{"compound": "Mg₂TiGeO₆", "space_group": "Amm2", "system": "superlattice, 2/2 stacking", "method": "SevenNet-0 (machine-learned potential)", "E_f [eV atom⁻¹]": -2.46}
{"compound": "intermetallic Y₂Cr₂In", "space_group": "Cmmm", "method": "GGA-PBEsol", "E_f [eV atom⁻¹]": 0.10}
{"compound": "intermetallic ScNi₄Zn", "space_group": "F-43m", "method": "HSE", "remark": "doubtful: it includes the strain energy of another functional's geometry", "E_f [eV atom⁻¹]": -0.35}
{"compound": "Gd₄BiSbO₄", "space_group": "P4/mmm", "system": "superlattice, 1/1 stacking", "method": "MACE-MPA-0 (machine-learned potential)", "E_f [eV atom⁻¹]": -2.76}
{"compound": "Ta2CSeTe", "system": "sheet", "method": "DFT-LDA", "E_f [eV atom⁻¹]": -0.69}
{"compound": "AlSb (aluminum antimonide)", "space_group": "P6₃/mmc", "method": "r²SCAN", "E_f [eV atom⁻¹]": 0.02, "lab value": "AlSb (F-43m): formation enthalpy -50.2 kJ/mol"}
{"compound": "Y₁₀BC", "space_group": "P2₁/m", "system": "superlattice, 2/2 stacking", "method": "GGA-PBEsol", "E_f [eV atom⁻¹]": -0.04}
{"compound": "rock-salt SnTe", "space_group": "Fm-3m", "method": "RPA@r2SCAN", "E_f [eV atom⁻¹]": -0.25, "lab value": "formation enthalpy -61.2 kJ/mol, or -0.317 eV/atom (NaCl structure (B1), 298 K)"}
{"compound": "intermetallic Ca₂Ir₂In", "space_group": "Immm", "method": "PET-OMAD-S (machine-learned potential)", "E_f [eV atom⁻¹]": -0.42}
{"compound": "CuCNSe", "space_group": "P63mc", "method": "HSE", "E_f [eV atom⁻¹]": 0.19}
{"compound": "intermetallic Ca₄Co₃Ir₃Pb₂", "space_group": "R-3m", "system": "superlattice, 2/2 stacking", "method": "GGA-PBEsol", "E_f [eV atom⁻¹]": -0.06}
{"compound": "Cs₂MnCdBr₆ (cesium manganese cadmium bromide)", "space_group": "P-6m2", "system": "superlattice, 2/2 stacking", "method": "SOGGA", "remark": "not the ground state", "E_f [eV atom⁻¹]": -1.35}
{"compound": "ordered CaSn₂Se₁.₅S₁.₅", "space_group": "P2/m", "system": "superlattice, 1/1 stacking", "method": "PET-MAD-S 1.6 (machine-learned potential)", "E_f [eV atom⁻¹]": -1.04}
{"compound": "intermetallic Au₂NiGa", "space_group": "I4/mmm", "method": "r²SCAN", "remark": "doubtful: it includes the strain energy of another functional's geometry", "E_f [eV atom⁻¹]": -0.03}
{"compound": "NiIrGe2", "space_group": "P21/c", "system": "2 + 2 superlattice", "method": "r²SCAN", "E_f [eV atom⁻¹]": -0.33}
{"compound": "TaCr2", "space_group": "Fd-3m", "method": "DFT-LDA", "remark": "doubtful: it includes the strain energy of another functional's geometry", "E_f [eV atom⁻¹]": -0.10, "lab value": "formation enthalpy -27 kJ/mol (cubic, 298 K)"}
{"compound": "Sr2BiBr", "space_group": "R-3m", "method": "mBEEF", "remark": "doubtful: it includes the strain energy of another functional's geometry", "E_f [eV atom⁻¹]": -1.53}
{"compound": "ordered ZrTaSe₀.₅S₀.₅Te₃", "space_group": "P3m1", "system": "superlattice, 1/1 stacking", "method": "r2SCAN+D3(BJ)", "E_f [eV atom⁻¹]": -0.88}
{"compound": "HfWSi (hafnium tungsten silicide)", "space_group": "Pnma", "method": "PET-OMat-S (machine-learned potential)", "E_f [eV atom⁻¹]": -0.61}
{"compound": "BeHgGe2As4", "space_group": "I-4", "method": "GGA-PBEsol", "E_f [eV atom⁻¹]": -0.03}
{"compound": "RbKCu2C4", "space_group": "Pmmm", "system": "2 + 2 superlattice", "method": "r²SCAN", "E_f [eV atom⁻¹]": 0.17}
{"compound": "intermetallic Co₂NiAl", "space_group": "Fm-3m", "method": "TM", "remark": "doubtful: it includes the strain energy of another functional's geometry", "E_f [eV atom⁻¹]": -0.23}
{"compound": "Ir3Si2", "space_group": "P-3m1", "method": "PET-OMat-S (machine-learned potential)", "E_f [eV atom⁻¹]": -0.62}
{"compound": "ScTiCuAl3", "space_group": "P-6m2", "system": "2 + 2 superlattice", "method": "GGA-PBEsol", "E_f [eV atom⁻¹]": -0.38}
{"compound": "Ti₄CO₂N", "space_group": "P4/mmm", "system": "superlattice, 1/1 stacking", "method": "HSE", "remark": "doubtful: it includes the strain energy of another functional's geometry", "E_f [eV atom⁻¹]": -1.96}
{"compound": "IrGe", "space_group": "Pnma", "method": "LAK", "E_f [eV atom⁻¹]": -0.34, "lab value": "formation enthalpy -66.21 kJ/mol (direct synthesis calorimetry)"}
{"compound": "2H delafossite CuAlO₂", "method": "MACE-MPA-0 (machine-learned potential)", "E_f [eV atom⁻¹]": -2.21}
{"compound": "SiTe₂", "space_group": "Pa-3", "method": "GGA-PBEsol", "E_f [eV atom⁻¹]": 0.15}
{"compound": "ordered Rb₀.₅K₀.₅HSO₃", "space_group": "P-1", "system": "superlattice, 2/2 stacking", "method": "GGA-PBEsol", "E_f [eV atom⁻¹]": -1.49}
{"compound": "intermetallic Ru₆Co₄CuNi", "space_group": "P3m1", "system": "superlattice, 1/1 stacking", "method": "GGA-PBEsol", "E_f [eV atom⁻¹]": 0.12}
{"compound": "FrCsPtH₂ (francium cesium platinum hydride)", "space_group": "P4/mmm", "system": "superlattice, 2/2 stacking", "method": "GGA-PBEsol", "E_f [eV atom⁻¹]": -0.27}
{"compound": "CsAuCl4", "space_group": "C2/c", "method": "GGA-PBEsol", "E_f [eV atom⁻¹]": -1.01}